| Formula | Space group | System | Functional | Remark | Result | measured |
|---|---|---|---|---|---|---|
| Ni2V4O9 | Cc, No. 9 | - | r2SCAN+U+rVV10 | - | K_0 218 GPa | - |
| B2 ScAl | Pm-3m | (211) surface | r²SCAN | - | workfunction 3.47 eV | - |
| rhombohedral Cr2S3 | - | - | r²SCAN | the magnetic order is undecided | max. atomic moment 2.65 Bohr magnetons; saturation magnetization 0.00 T; energy by which FM order is favored over the best competing order -19 meV per magnetic atom | ordered moment 1.36 μB (β, for Cr, 4.2 K, Cr II site) |
| ZnSnF6 | R-3, No. 148 | - | r2SCAN+rVV10 | - | K_0 37 GPa | - |
| Zr3ZnO | Cmcm, No. 63 | - | r²SCAN | - | modulus of rigidity (G) 81.3 GPa; elastic modulus (E) 205 GPa | - |
| MgInGaO4 | Imma, No. 74 | - | the RPA on the bulk modulus (on r2SCAN's orbitals) | - | bulk modulus K calculated within the RPA 176.6 GPa | - |
| Ta8CN7 | Fm-3m, No. 225 | - | r²SCAN | - | K_0 343 GPa | - |
| Ba4Si3Br2 | P21/c, No. 14 | - | r2SCAN+rVV10 | - | density ρ 4.60 g/cm^3; formation energy with respect to competing phases -19 meV atom⁻¹; cohesive energy per atom 4.17 eV atom⁻¹ | - |
| Sc2TeS (01-12) | R3m, No. 160 | - | r²SCAN | - | surface energy 0.83 J m-2 | - |
| (SOF3)(PF6) | Pnma, No. 62 | - | diffusion Monte Carlo on cohesion (with LDA's fixed nodes) | - | DMC atomization energy per atom 3.60 eV atom⁻¹ | - |
| MnNi6Al | Fm-3m, No. 225 | - | r²SCAN | - | max. atomic moment 3.48 Bohr magnetons; saturation magnetization 0.82 T; Fermi-level spin polarization magnitude 21.7 %; energy by which FM order is favored over the best competing order 36 meV per magnetic atom | MnNi6Al (alloy, Pm-3m): saturation moment per atom 0.4662 μB (vibrating sample magnetometer down to 4.2 K) |
| Ga2GeTe | I-42d, No. 122 | - | G₀W₀@r2SCAN (with r2SCAN's spin-orbit coupling added) | - | calculated smallest direct gap from G0W0 with spin-orbit coupling 1.01 eV; calculated G₀W₀+SOC gap difference E_g(direct) − E_g(fundamental) 0.00 eV | - |
| AsTe5 | P-3m1 | - | r2SCAN+rVV10 | - | E_f 0.08 eV atom⁻¹ | - |
| α-MnAs | P63/mmc | (20-21) surface | r²SCAN | - | surface energy 1.19 J m-2 | - |
| Ag3AsSe3 (10-11) | R3c, No. 161 | - | r²SCAN | - | surface energy 0.20 J m-2 | - |
| Ca3LaNi2 | C2/m, No. 12 | - | r²SCAN | - | modulus of rigidity (G) 13 GPa; elastic modulus (E) 34 GPa | - |
| Fe6Co (02-27) | R-3m, No. 166 | - | r²SCAN | - | workfunction 3.73 eV | - |
| Fe2TiAl | Fm-3m, No. 225 | - | r²SCAN | - | V/N 12.4 A^3/atom | - |
| Sr3Ru2O7 | I4/mmm, No. 139 | - | r²SCAN | - | density ρ 6.08 g/cm^3; formation energy with respect to competing phases 6 meV atom⁻¹; cohesive energy per atom 5.38 eV atom⁻¹; electronic density of states at the Fermi level N(E_F) 0.18 per eV per atom | - |
| MgAl2SiN4 | Pmn21 | - | r²SCAN | - | density ρ 3.21 g/cm^3; formation energy with respect to competing phases 4 meV atom⁻¹; cohesive energy per atom 5.59 eV atom⁻¹ | - |
| Cs2HfO3 | Cmcm, No. 63 | - | HSE | - | E_f -2.50 eV atom⁻¹ | - |
| TaReSi | Ima2, No. 46 | - | r²SCAN | - | density ρ 14.71 g/cm^3; formation energy with respect to competing phases -38 meV atom⁻¹; cohesive energy per atom 7.27 eV atom⁻¹; electronic density of states at the Fermi level N(E_F) 0.27 per eV per atom | - |
| InAlO3 | P63/mmc | - | r²SCAN | - | E_f -2.56 eV atom⁻¹ | - |
| Cs2Se | Pnma, No. 62 | - | r²SCAN | - | K_0 13 GPa | - |
| Fe2MnAl | I4/mmm, No. 139 | - | r²SCAN | - | V/N 12.6 A^3/atom | - |
| xenotime YPO4 | I41/amd | - | G₀W₀@r2SCAN, before the exciton | - | calculated G0W0 band gap without excitonic effects 9.25 eV | - |
| Cu5O2(PO4)2 | P-1 | - | r2SCAN+U+rVV10 | - | V/N 10.8 A^3/atom | volume 11.35 Å³/atom (diffraction) |
| AgGa(SO4)2 | C2/m, No. 12 | - | r2SCAN+rVV10 | - | V/N 11.9 A^3/atom | - |
| Mg2AsF | Pmmn | - | HSE | - | calculated smallest valence-to-conduction band separation at the same k-point 1.56 eV | - |
| t-CPPD (Ca2P2O7·2H2O) | - | - | the RPA on the volume (on r2SCAN's orbitals) | - | V_RPA 11.11 A^3/atom | volume 11.17 Å³/atom (diffraction) |
| V2Rh5Si | Pbam, No. 55 | - | r²SCAN | - | V/N 13.3 A^3/atom | - |
| Na6Ag7 | R-3m, No. 166 | compare: mixture | LDA against the same mixture relaxed again | - | ΔE_LDA vs. competing-phase mixture 9 meV atom⁻¹ | - |